Q: What does r²SCAN give for the (112) surface plane of Ti5O2 (titanium oxide) (space group C2/c, no. 15)?
A: The surface energy σ is 1.99 J/m².

Q: What does r²SCAN+rVV10 give for Ag1 Cu1 Sn1 Te4 Zn1 (112) (space group I-4, no. 82) (remark: may be polar)?
A: The surface energy σ is 0.48 J/m².

Task: estimate the r²SCAN result for BaSr4O5 (barium strontium oxide) (space group C2/m, no. 12).
Answer: K0 88 GPa

Task: estimate the a fit to the RPA's screening (on r²SCAN's bands) result for Al1 As1 S1 Zn1 (space group R3m, no. 160).
Answer: inverse screening length 1.22 Å⁻¹

Q: What does r²SCAN+rVV10 give for huttonite (thorium orthosilicate)?
A: The mean atomic volume is 12.3 A^3/atom.
In the lab, it shows a volume of 12.34 Å³/atom (100 K, diffraction).

Q: What does r²SCAN give for Tb2Mg3Co2 (space group Cmmm)?
A: The K0 is 51 GPa.

Task: estimate the r²SCAN result for the Co-Fe-Ga compound Co2FeGa (space group Fm-3m, no. 225).
Answer: ΔHf -0.25 eV atom⁻¹
In the lab, it shows a formation enthalpy of -103 kJ/mol (give or take 0.027, at 298 K, by direct synthesis calorimetry).

Task: estimate the r²SCAN result for MgSnAsP (space group I212121).
Answer: ΔHf -0.41 eV atom⁻¹

Task: estimate the G0W0@r²SCAN, with spin-orbit coupling where it matters, at 300 K result for BaZnBe2O4 (barium zinc beryllium oxide) (space group P-62c, no. 190).
Answer: G0W0 electron density-of-states effective mass 0.64 m_e

Q: What does anisotropic Eliashberg theory in PBEsol give for CdSc8S4 (cadmium scandium sulfide) (space group I4/m, no. 87)?
A: The superconducting transition temperature from anisotropic Eliashberg theory is 0.4 K.

Task: estimate the r²SCAN+rVV10 result for ScInF6 (scandium indium fluoride) (space group R-3, no. 148).
Answer: ΔHf -3.56 eV atom⁻¹

Task: estimate the Boltzmann equation in r²SCAN result for As1 Ge1 P1 Zn1 (space group I212121, no. 24).
Answer: off-diagonal fraction κOD/κL at room temperature (BTE, r2SCAN) 0.43 %, highest-to-lowest directional ratio of lattice thermal conductivity κl at room temperature obtained by solving the BTE with r2SCAN force constants 1.05, 300 K lattice thermal conductivity (LTC) in the lowest-κ direction from r2SCAN Boltzmann transport calculations 22.28 W m⁻¹ K⁻¹, mean fractional phonon linewidth at room temperature from r²SCAN Boltzmann transport calculations 0.74 % and Tr(κL)/3 at room temperature from DFT (r2SCAN) and the Boltzmann transport equation 22.66 W m⁻¹ K⁻¹

Task: estimate the r²SCAN result for Ag2MgGeTe4 (space group I-42m).
Answer: total magnetic moment per atom 0.00 μB per atom

Task: estimate the r²SCAN, for the best-conducting or the mean polarisation result for CrAl7 (space group Fm-3m).
Answer: lowest plasmon energy for the most conductive or the average polarisation 16.36 eV

Task: estimate the r²SCAN+rVV10 result for S1 Te1 Tl1 (10-1) (space group P1, no. 1).
Answer: surface energy σ 0.33 J/m²

Q: What does r²SCAN+rVV10 give for Y4N3 (space group R-3m)?
A: The mean atomic volume is 17.2 A^3/atom.

Task: estimate the r²SCAN result for ScNi6Ge4 (space group R-3m).
Answer: ΔHf -0.36 eV atom⁻¹

Q: What does r²SCAN give for Zr2B (zirconium boride) (space group Cmcm, no. 63)?
A: The ρ_calc is 6.34 g/cm³, the energy relative to competing phases is 77 meV per atom, the E_coh is 6.30 eV atom⁻¹ and the DOS(EF) is 0.69 per eV per atom.

Task: estimate the r²SCAN result for the (211) surface plane of Sc-Ni-Rh compound Sc4NiRh (space group I422, no. 97).
Answer: surface energy σ 1.39 J/m²

Q: What does ensemble Monte Carlo (on r²SCAN's valleys corrected by HSE06) give for ZnMoO4 (space group P2/c)?
A: The relative decrease in electron velocity between the peak-velocity field and twice that field is 7 %, the peak drift velocity vp of electrons is 0.97 10⁷ cm/s, the field required for 90% of maximum electron velocity is 500 kV/cm, the electron mobility parallel to the electric field (Monte Carlo) is 55 cm²/Vs, the average electron energy at 300 kV/cm is 0.077 eV and the average electron transit velocity for the first 50 nm traveled in a 300 kV/cm field is 0.74 10⁷ cm/s.

Task: estimate the r²SCAN result for the Sc-Ag-In compound ScAgIn2 (space group P4/mmm, no. 123).
Answer: total magnetic moment per atom 0.00 μB per atom

Q: What does r²SCAN give for Fe13Ge2 (iron germanide) (space group P-1, no. 2)?
A: The ratio of the second-largest to the largest principal plasma energy is 0.95, the solar absorption efficiency of a flat surface is 38 %, the light transmittance τv of a layer of thickness 10 nm under daylight illumination is 25 %, the −ε′/ε″ (633 nm) is 0.15, the reflectivity at 633 nm is 56 % and the polarization-dependent reflectance difference (633 nm) is 2 points.

Q: What does r²SCAN+rVV10 give for KSrCu2Te4 (potassium strontium copper telluride) (space group I4mm, no. 107)?
A: The ρ_calc is 5.76 g/cm³, the energy relative to competing phases is 35 meV per atom, the E_coh is 3.43 eV atom⁻¹ and the DOS(EF) is 0.24 per eV per atom.

Task: estimate the G0W0@r²SCAN result for Ag1 P1 S1 (space group Pnma, no. 62).
Answer: onset of fast impact ionization (II) by conduction electrons in one-shot GW 5.41 eV, computed G0W0 quasiparticle gap used in the ionisation rate calculation 0.99 eV, hole energy at the onset of rapid impact ionization from G₀W₀ 5.2 eV and electron lifetime τ(Ec + 15 eV) from G_0W_0 0.59 fs

Q: What does BSE on r²SCAN give for Na2NiO2 (sodium nickel oxide) (space group Cmc21, no. 36)?
A: The O K-edge linear dichroism is 2.72 Mb and the BSE depth of the lowest-energy O K-edge XAS peak below the CBM is 2.1 eV.

Task: estimate the r²SCAN result for Hf4GaSi (hafnium gallium silicide) (space group P4/mcc, no. 124).
Answer: mean atomic volume 19.0 A^3/atom

Q: What does strained cells' stresses (r²SCAN+rVV10) give for RbInTe2 (rubidium indium telluride) (space group I4/mcm, no. 140)?
A: The longitudinal modulus used as AMSET input is 38 GPa.

Task: estimate the r²SCAN, harmonic result for thallium gallium telluride (space group I4/mcm, no. 140) (element: Tl).
Answer: frequency of the lowest-lying optic mode at the Brillouin-zone centre (r²SCAN, imaginary taken as negative) 17 cm^-1, r2SCAN maximum zone-center phonon frequency without the nonanalytic correction 225 cm^-1, r2SCAN frequency of the softest cell-doubling mode (imaginary shown as negative) 12 cm^-1, most negative vibrational frequency with the r2SCAN meta-GGA (0 if all frequencies are real) 0 cm^-1, highest r2SCAN phonon frequency 225 cm^-1 and ⟨ωph⟩ (r2SCAN) 93 cm^-1

Q: What does r²SCAN give for trirutile-type magnesium bismuthate?
A: The mean atomic volume is 12.7 A^3/atom.

Task: estimate the r²SCAN result for Ti4Ge3Si (space group P21/m).
Answer: K0 141 GPa

Task: estimate the r²SCAN, Reuss's bound at 300 K result for Ti2GeC MAX phase (space group P63/mmc, no. 194).
Answer: Reuss bulk modulus KR at room temperature (r2SCAN) 159.3 GPa
In the lab, it shows a bulk modulus of 211 GPa (MAX phase).

Q: What does r²SCAN give for Bi1 Ca1 La1 O6 Sr1 (010) (space group P21, no. 4) (remark: may be polar)?
A: The surface energy σ is 1.14 J/m².